{"compound": "CaCu6Si2", "space_group": "P4/mmm", "system": "neutral Ca-on-Si antisite defect (CaSi), supercell size: 36 atoms", "method": "GGA-PBEsol", "DOS within ~0.4 eV of EF [states/eV per atom]": 0.343}
{"compound": "I6Rb2Re (111) surface", "space_group": "Fm-3m", "system": "film 19.4 angstroms in thickness", "method": "HSE06", "remark": "not the ground state", "maximum local spin moment [μ_B]": 2.420}
{"compound": "Mg2SrZn2 (100) surface", "space_group": "I4/mmm", "system": "film 6.6 angstroms in thickness", "method": "r²SCAN", "workfunction [eV]": 3.2}
{"compound": "Ba3Sn2", "space_group": "P4_32_12", "method": "LDA", "theoretical lowest direct bandgap [eV]": 0.584}
{"compound": "HfMgNi", "space_group": "P-62m", "method": "r2SCAN+rVV10", "formation enthalpy [eV atom⁻¹]": -0.1}
{"compound": "Ca5In4Zn", "space_group": "P4/mmm", "method": "r2SCAN+SOC", "DOS within ~0.2 eV of EF [states/eV per atom]": 0.443}
{"compound": "ordered Ba0.5Sr1.5SnO4", "space_group": "Cm", "method": "SevenNet-l3i5 (machine-learned potential)", "maximum zone-centre vibrational frequency of the computational cell [1/cm]": 680.7, "ΔE_mix vs. Cmce Sr2SnO4 and Cmce Ba2SnO4 [meV/atom]": 11.94}
{"compound": "IrNb2Pd", "space_group": "P4/mmm", "method": "PET-MAD-S 1.6 (machine-learned potential)", "remark": "without LO-TO splitting", "highest optical phonon frequency at Γ [1/cm]": 237}
{"compound": "ordered WS1.5Te0.5", "space_group": "C2/m", "method": "rVV10", "wavenumber of the lowest-lying optical phonon at the Brillouin zone centre (negative if imaginary) [1/cm]": 20.49}
{"compound": "α-trizinc divanadate", "method": "HSE06", "theoretical widest DOS gap near the Fermi level EF [eV]": 4.506, "theoretical energy gap between occupied and unoccupied states [eV]": 4.506, "measured": "band gap = 2.96 eV (powder, UV-vis absorption edge with integrating sphere)"}
{"compound": "Al3Ir2NiTi3", "space_group": "P-62m", "method": "r²SCAN", "lattice constant a [angstrom]": 7.113, "cell length c [angstrom]": 3.018}
{"compound": "manganese tetraboride (010) surface", "space_group": "Pnnm", "system": "film 16.0 angstroms in thickness", "method": "HSE06", "remark": "doubtful: it includes the strain energy of another functional's geometry", "surface formation energy [J/m^2]": 4.1}